DFT-LDA run on orthorhombic CoFe [#65], uniaxially strained by +1.5% along [001] finished: volume per atom = 11 Å^3/atom; vs measured: unstrained CoFe (Pm-3m): volume 11.66 Å³/atom (diffraction)
PET-OMat-S (machine-learned potential) run on hexagonal HfAuGa [#187], +3% biaxial strain parallel to (0001) (remark: doubtful) finished: volume per atom = 18 Å^3/atom
DFT-LDA run on SnSi [Pmma] finished: volume per atom = 26 Å^3/atom
DFT (PBE) run on tetragonal V2OsB2 [#128] finished: volume per atom = 10 Å^3/atom